DFT results

With GGA-PBE, we obtain for Cu2MgSnS4 [P-3m1] (at 4 GPa) a N(E) within ~0.2 eV of EF of 0.506 states/eV per atom. Calculations on Ba2TiSnO6 [P4/mmm] ((001) plane strained biaxially by +3%) with GGA-PBEsol yield a volume per atom of 14 A^3/atom. Calculations on Yb3SnO [Pm-3m] with GGA-PBEsol yield a bulk modulus K of 71 GPa. Calculations on Sc3InN4 [P4/mmm] (-1% uniaxial strain along [100]) with GGA-PBEsol (remark: without LO-TO splitting) yield an ω_max(Γ) of 608 cm⁻¹. With vdW-DF-cx, we obtain for In5N2P3 [Imm2] (-1.5% uniaxial deformation along [100]) an E_strain of 1.470 meV atom⁻¹ and a tension-positive uniaxial stress of -1.463 GPa. Calculations on 1T-TiSe2 (at 2 GPa) with GGA-PBE yield a volume per atom of 21 A^3/atom. In the lab, TiSe2 (P-3m1) at ambient pressure shows a volume of 21.60 Å³/atom (diffraction). With GGA-PBE, we obtain for PtNi3AuZn3 [P-4m2] a volume per atom of 13 A^3/atom. Calculations on Ca2PbSnO6 [Pmm2] (on the lattice of Ca2TiSnO6) with WC yield a computed minimum vertical band gap of 1.370 eV. Calculations on CoNiTe2 [P-3m1] (+2% strain along [0001], no Poisson relaxation) with WC yield a N(E) within ~0.2 eV of EF of 0.823 states/eV per atom and a Fermi-surface average of vF of 3.228 10⁵ m/s. Calculations on YScGa2N4 [Cm] with SevenNet-0 (machine-learned potential) yield a formation energy of -0.9 eV atom⁻¹. Calculations on SnPbSi2O8 [Pmmm] with MACE-MPA-0 (machine-learned potential) yield a volume per atom of 11 A^3/atom. Calculations on V2O5 [P21/c] with r²SCAN yield a volume per atom of 14 A^3/atom. As measured, V2O5 (Pmmn) has a volume of 12.65 Å³/atom (diffraction). Calculations on Ga5AlAs6 [P-4m2] (at 6 GPa) with r²SCAN yield a harmonic average of the effective mass of holes over crystal directions of 0.177 mₑ. Calculations on AlB3N4 [Imm2] with PBE+D2 yield a computed minimum vertical band gap of 2.725 eV. With GGA-PBEsol, we obtain for TiSiC2 [P3m1] (remark: without LO-TO splitting) an ω_max(Γ) of 804 cm⁻¹. Calculations on YSc2InN4 [Cmme] with PET-MAD-S 1.6+D3(BJ) (machine-learned potential) yield a GH of 129.6 GPa, a VRH-averaged elastic modulus E of 315.1 GPa, a maximum zone-centre phonon frequency ω_max of the modelled cell of 676.0 cm⁻¹ and a relative energy E_rel (reference: I4/mmm ordering) of -15.88 meV atom⁻¹. Calculations on Sr2InVO6 [Fm-3m] (+2.25% shear deformation between [110] and [001]) with GLLB-SC (remark: doubtful) yield an average electron effective mass of 3.12 mₑ. Calculations on ordered InSe0.5S0.5 [R3m] with DFT-LDA yield a lowest zone-center optical phonon frequency (negative if imaginary) of 42.93 cm⁻¹. Calculations on ordered Sn0.5Si1.5GeC [Amm2] with DFT-LDA (remark: doubtful: it includes the strain energy of another functional's geometry) yield a formation energy of 0.4 eV atom⁻¹. With SevenNet-l3i5 (machine-learned potential), we obtain for ordered Mg0.5Zn0.5Sc2O4 [F-43m] a lowest zone-center optical phonon frequency (negative if imaginary) of 114.7 cm⁻¹. Calculations on VMoAs2 [P3m1] with GGA-PBEsol yield a N(E) within ~0.2 eV of EF of 0.649 states/eV per atom. Calculations on CrFeNi2P2 [P-62m] with GGA-PBE yield a lattice parameter along the a axis of 5.817 Å, a unit-cell parameter c of 6.913 Å, a ρ of 7.063 g/cm³, a mean NN distance of 2.254 Å, a d_min(Cr–first shell) of 2.356 Å and a maximum first-shell Cr–neighbour separation r_max of 2.703 Å. Calculations on AuTe2I [Pmma] ((010) plane strained biaxially by -3%) with MACE-MPA-0 (machine-learned potential) yield an E_strain of 6.564 meV atom⁻¹ and an average in-plane stress (σxx + σyy)/2 (tensile > 0) of -1.093 GPa. Calculations on HfMoTi2O8 [Cmmm] with GGA-PBEsol yield a formation energy of -2.9 eV atom⁻¹. With GGA-PBE, we obtain for PbCdTe2 [P3m1] a computed bandgap of 0.8 eV. Calculations on Mn3Fe3Sn2 [P-6m2] ((0001) plane strained biaxially by +1%) with GGA-PBEsol yield an out-of-plane strain ε⊥ for the (0001) orientation of -0.649 %. With DFT-LDA, we obtain for Ta2VN3 [P-6] ((0001) plane strained biaxially by -0.75%) (remark: doubtful) a N(E) within ~0.2 eV of EF of 0.184 states/eV per atom. Calculations on spinel ZnCr2O4 with LDA+U (remark: not the ground state) yield a highest spin magnetic moment among all atomic sites of 2.928 Bohr magnetons. With DFT-LDA, we obtain for HfZrO4 [Pmmn] a computed bandgap of 4.1 eV. Calculations on ordered AlP0.375As0.25Sb0.375 [P3m1] with PET-MAD-S 1.6 (machine-learned potential) yield a lowest zone-center optical phonon frequency (negative if imaginary) of 31.76 cm⁻¹. Calculations on Pd2IrNiGe2 [P-6m2] with PET-OMat-S (machine-learned potential) yield a GH of 39.05 GPa, a VRH-averaged elastic modulus E of 109.0 GPa, an elastic stiffness coefficient c11 of 272.9 GPa, an elastic stiffness coefficient c12 of 194.4 GPa, an elastic stiffness coefficient c13 of 128.2 GPa and an elastic stiffness coefficient c33 of 187.5 GPa. With HSE06@PBE, we obtain for ordered Ge1.5Si1.5N4 [Imm2] (-3% uniaxial deformation along [100]) a computed bandgap of 3.5 eV.